Computed values

Calculations on SbGaCl₆ (R3̄) with optB88-vdW yield a mean electron mass of 0.83 electron masses.

Calculations on USb₂ (uranium diantimonide) (P4/nmm) (+1% uniaxial strain along [110]) with PBEsol yield a volume of 25.8 Å³ per atom. In the lab, unstrained USb2 (P4/nmm) shows a volume of 26.59 Å³/atom (diffraction).

Calculations on Na₃VTe₄ (P4̄3m) with PBEsol (remark: doubtful) yield a static permittivity of 4.1.

With r2SCAN+SOC, we obtain for SrRuTeO₆ (P312) (-2.25% biaxial strain in the (0001) plane) a largest spin moment on one atom of 1.510 μB and a largest orbital moment on one atom, in size of 0.025 μB.

Calculations on TiNi₂Si₆ (Immm) (+2% biaxial strain in the (010) plane) with TASK yield a density of states within about 0.2 eV of the Fermi level of 0.408 states/eV per atom.

Calculations on C₅H₁₀N₂O₆ (P2₁) with CHGNet 0.3.0+D3(BJ) (machine-learned potential) (remark: doubtful: it relaxed to a cell whose proportions differ from the given one's by over 8%) yield a volume of 8.6 Å³ per atom. As measured, it has a volume of 9.01 Å³/atom (80 K, diffraction).

Calculations on MgSc₂Se₄ (magnesium scandium selenide) (I4̄) with PET-OMat-S+D3(BJ) (machine-learned potential) yield a volume of 28.0 Å³ per atom.

Calculations on HfOI2 (R3m) with rev-vdW-DF2 yield an elastic constant C33 of 40.05 GPa, an elastic constant C44 of 8.16 GPa and a Poisson's ratio (Hill average) of 0.300.